Computed values

Crystal & Symmetry & System & Functional & Remark & Calculated bandgap [eV] & experiment \\
\hline
Au2U & Cmmm & biaxially strained by +3% in the (001) plane, cell otherwise fixed & r²SCAN & - & 0.0 & - \\
ZnIn2Se4 & R3m & - & HSE06+D3 & - & 0.8 & ZnIn2Se4 (defect chalcopyrite, I-4): band gap 1.82 eV (298 K) \\
CsHgCoH6 & P312 & at 3 GPa & PBEsol+DMFT & - & 1.6 & - \\
Sn3TiSe8 & - & 2D sheet & HSE06 & - & 0.6 & - \\
VZrN2 & P3m1 & - & r²SCAN & - & 0.0 & - \\
CS2 & P42/mnm & - & optB86b-vdW & - & 2.7 & - \\
GeTiO3 & P4mm & pressurized to 4 GPa & HSEsol & - & 2.6 & - \\
MoHf4N4 & I4/m & same cell size and shape as Hf4ZrN4 & HSE06 & - & 0.0 & - \\
FeCaSrGeO6 & I-4m2 & - & HSE06 & - & 0.0 & - \\
C12Cl8AuN5O3 & C2 & - & CAM-B3LYP & - & 5.5 & - \\
cubic perovskite BaNbO3 & Pm-3m & at 2 GPa & WC & - & 0.0 & - \\
ordered InTa0.5Nb0.5O4 & P2 & under biaxial strain of +2.4% in the (010) plane & HSE06@PBE & - & 5.1 & - \\
cubic double perovskite TaPb2ScO6 & - & - & HSE06 & - & 3.7 & - \\
NbMn2Te6 & C2/m & -0.8% biaxial strain in the (010) plane & r2SCAN+rVV10 & - & 0.0 & - \\
Au2Nb & P6/mmm & under biaxial strain of +1% in the (0001) plane & HSE06 & - & 0.0 & - \\
ordered Cd0.5Zn0.5S0.5Se0.5 & R3m & strained +3.38% in shear between [1-100] and [0001] & HSE06 & - & 1.8 & Cd0.5Zn0.5S0.5Se0.5 (wurtzite, P63mc): band gap 2.43 eV (film, 300 K, optical transmission) \\
Al3Ir2RuSc3 & P-62m & ε_[0001] = -3.6%, uniaxial & vdW-DF3-opt1 & - & 0.0 & - \\
ScBi3Se4Te2 & Cm & - & HSE06+D3(BJ) & - & 1.1 & - \\
SrAlGeH & P3m1 & +1% biaxial strain in the (10-10) plane & HSE06@PBE & - & 1.2 & - \\
C18H10S4 & P-1 & pressurized to 4 GPa & DD-RSH-CAM & - & 1.3 & - \\
zincblende MgSe & - & strained +1.12% in shear between [001] and [110] & HISS+SOC & - & 3.9 & unstrained MgSe (zinc blende, F-43m): band gap 4.05 eV (300 K) \\
ordered Mg0.2Zn0.8Se0.4Te0.6 & R3m & - & HSE06 & - & 1.6 & - \\
C10H6Al2F4N4 & C2/m & - & PBEsol+D3 & - & 3.7 & - \\
COS & R3m & at 4.5 GPa & GW (G0W0@r2SCAN) & - & 7.4 & - \\
NbBaP2 & R-3m & - & PBEsol+DMFT & - & 0.0 & - \\
InAg2AsS4 & C2 & - & AM05 & doubtful: the cells may differ in a second way, such as a distortion that only some of them made, so their differences needn't come from the stated change & 1.1 & - \\
ScCoSiC & Pmc21 & - & HSE06 & - & 0.0 & - \\
Al6CuPt & P4/mmm & pressurized to 12 GPa & revTPSS & - & 0.0 & - \\
UBC & Cmcm & under biaxial strain of +0.8% in the (001) plane & HSE06 & - & 0.0 & - \\
TaB & Cmcm & +1% biaxial strain in the (001) plane, other dimensions held & SOGGA & - & 0.0 & unstrained TaB (Cmcm): band gap 0 eV (a metal, no gap) \\
Ag5ZrMg4 & P4/mmm & under biaxial strain of +1% in the (110) plane & HSE06 & - & 0.0 & - \\
ordered In0.5Ga0.5Cl3 & C2 & - & LDA & - & 3.4 & - \\